Computed values

Calculations on monoclinic Bi₂Si₂O₇ in C2/m with DFT-r2SCAN yield an atomic volume of 13.9 Å3/atom.

With DFT (LDA), we obtain for tetragonal Ni₄BP in P4/mmm an atomic volume of 10.2 Å3/atom.

Calculations on alpha-SnS with MACE-MPA-0 (machine-learned potential) yield an atomic volume of 26.1 Å3/atom. Experiment gives it a volume of 24.19 Å³/atom (diffraction).

With DFT-r2SCAN, we obtain for monoclinic Zn₂CaP in Cm (remark: doubtful) an atomic volume of 20.2 Å3/atom.

With DFT (LDA), we obtain for clausthalite (PbSe) an atomic volume of 27.7 Å3/atom. As measured, it has a volume of 28.71 Å³/atom (diffraction).

Calculations on Mo3Co in Pm-3n with DFT-HSE06 (remark: doubtful) yield an atomic volume of 14.5 Å3/atom.

With r2SCAN-L, we obtain for cubic GaFeGe in F4̄3m (remark: doubtful: a missing or small moment may come from starting with too little spin, or none) an atomic volume of 14.9 Å3/atom.

With AM05, we obtain for tetragonal FeTi₄ in I4/m an atomic volume of 14.9 Å3/atom.